Simulation summary

Q: What does DFT (r2SCAN) give for orthorhombic RuB2 (+1% biaxial strain in the (100) plane)?
A: The lattice parameter a is 2.850 Å, the b lattice parameter is 4.689 Å, the unit cell dimension c is 4.079 Å, the mass per unit volume is 7.476 g/cm^3, the nearest-neighbor distance averaged over all atoms is 1.938 Å and the shortest B–neighbor distance in the first coordination shell is 1.822 Å.
Experimentally, RuB2 (Pmmn) has a = 2.866 Å (powder XRD, on the paper's own axes). Experimentally, unstrained RuB2 (Pmmn) has a density of 7.567 g/cm³ (X-ray).

Q: What does DFT (r2SCAN) give for BiBa2KO5 [Immm, #71]?
A: The lattice parameter a is 4.280 Å, the b lattice parameter is 6.479 Å, the unit cell dimension c is 12.22 Å, the mass per unit volume is 5.907 g/cm^3, the nearest-neighbor distance averaged over all atoms is 2.338 Å and the shortest K–neighbor distance in the first coordination shell is 3.208 Å.

Q: What does HSE06+D3 give for SiCl3 [R-3, #148]?
A: The lattice parameter a is 6.399 Å, the unit cell dimension c is 21.25 Å, the mass per unit volume is 1.777 g/cm^3 and the nearest-neighbor distance averaged over all atoms is 2.028 Å.

Task: estimate the DFT (r2SCAN) result for Zn2SiO4 [I-42d].
Answer: lattice parameter a 7.012 Å, unit cell dimension c 6.442 Å, mass per unit volume 4.673 g/cm^3, nearest-neighbor distance averaged over all atoms 1.730 Å, shortest Si–neighbor distance in the first coordination shell 1.637 Å and longest center-to-vertex distance in the Si coordination polyhedron 1.637 Å
In the lab, it shows a = 7.007, c = 6.464 Å (diffraction structure refinement). In the lab, Zn2SiO4 (willemite, R-3) shows a density of 3.9 g/cm³.

Task: estimate the DFT (r2SCAN) result for Al2InScN4 [R-3m, #166].
Answer: lattice parameter a 3.057 Å, unit cell dimension c 30.07 Å, mass per unit volume 5.520 g/cm^3, nearest-neighbor distance averaged over all atoms 2.127 Å, shortest Al–neighbor distance in the first coordination shell 2.083 Å and longest center-to-vertex distance in the Al coordination polyhedron 2.093 Å

Task: estimate the DFT (r2SCAN) result for Zn2Hg2CdSe5 [R3m, #160] (+1.2% biaxial strain in the (0001) plane).
Answer: lattice parameter a 4.254 Å, unit cell dimension c 51.60 Å, mass per unit volume 6.401 g/cm^3, nearest-neighbor distance averaged over all atoms 2.557 Å, shortest Se–neighbor distance in the first coordination shell 2.444 Å and longest center-to-vertex distance in the Se coordination polyhedron 2.659 Å

Q: What does DFT (r2SCAN) give for Ni2ZnCa2 [Immm, #71]?
A: The lattice parameter a is 4.127 Å, the b lattice parameter is 5.242 Å, the unit cell dimension c is 8.744 Å, the mass per unit volume is 4.616 g/cm^3, the nearest-neighbor distance averaged over all atoms is 2.666 Å and the shortest Zn–neighbor distance in the first coordination shell is 2.462 Å.

Q: What does DFT (PBEsol) give for SnCu2Y2 [Cmmm, #65]?
A: The lattice parameter a is 4.251 Å, the b lattice parameter is 13.53 Å, the unit cell dimension c is 3.567 Å, the mass per unit volume is 6.855 g/cm^3 and the nearest-neighbor distance averaged over all atoms is 2.693 Å.

Q: What does DFT (r2SCAN) give for MgSc2Pd3 [P4/mmm]?
A: The lattice parameter a is 3.275 Å, the unit cell dimension c is 9.629 Å, the mass per unit volume is 6.968 g/cm^3, the nearest-neighbor distance averaged over all atoms is 2.810 Å, the shortest Mg–neighbor distance in the first coordination shell is 2.798 Å and the longest center-to-vertex distance in the Mg coordination polyhedron is 3.275 Å.

Task: estimate the r2SCAN+D3(BJ) result for As2OSeS [P1].
Answer: lattice parameter a 4.363 Å, b lattice parameter 5.564 Å, unit cell dimension c 9.038 Å, mass per unit volume 4.263 g/cm^3, nearest-neighbor distance averaged over all atoms 2.115 Å and shortest As–neighbor distance in the first coordination shell 1.789 Å

Task: estimate the DFT (r2SCAN) result for zinc-blende ZnS [F-43m, #216].
Answer: lattice parameter a 5.389 Å, mass per unit volume 4.135 g/cm^3, nearest-neighbor distance averaged over all atoms 2.334 Å and mean Zn–neighbor distance (4 nearest neighbors) 2.334 Å
As measured, it has a = 5.409 Å (β, 300 K) and a density of 4.09 g/cm³ (α, cubic, 293 K).

Task: estimate the DFT (r2SCAN) result for ZnMgSe2 [R3m, #160] (at 1.5 GPa).
Answer: lattice parameter a 4.064 Å, unit cell dimension c 19.99 Å, mass per unit volume 4.314 g/cm^3, nearest-neighbor distance averaged over all atoms 2.464 Å, shortest Se–neighbor distance in the first coordination shell 2.436 Å and longest center-to-vertex distance in the Se coordination polyhedron 2.552 Å

Q: What does DFT (r2SCAN) give for AlAgMg2Te4 [I-42m, #121]?
A: The lattice parameter a is 6.432 Å, the unit cell dimension c is 12.48 Å, the mass per unit volume is 4.464 g/cm^3 and the nearest-neighbor distance averaged over all atoms is 2.695 Å.

Q: What does DFT (r2SCAN) give for MoW [Cmmm, #65]?
A: The lattice parameter a is 3.161 Å, the b lattice parameter is 4.482 Å, the unit cell dimension c is 4.455 Å, the mass per unit volume is 14.72 g/cm^3, the nearest-neighbor distance averaged over all atoms is 2.731 Å and the minimum nearest-neighbour distance for W is 2.731 Å.

Q: What does DFT (r2SCAN) give for Al3Ga2P3As2 [Imm2, #44]?
A: The lattice parameter a is 3.924 Å, the b lattice parameter is 19.62 Å, the unit cell dimension c is 5.548 Å, the mass per unit volume is 3.603 g/cm^3, the nearest-neighbor distance averaged over all atoms is 2.383 Å and the shortest Al–neighbor distance in the first coordination shell is 2.374 Å.

Q: What does DFT (r2SCAN) give for MnPd5 [Cmmm]?
A: The lattice parameter a is 3.888 Å, the b lattice parameter is 11.78 Å, the unit cell dimension c is 3.899 Å, the mass per unit volume is 10.92 g/cm^3 and the nearest-neighbor distance averaged over all atoms is 2.744 Å.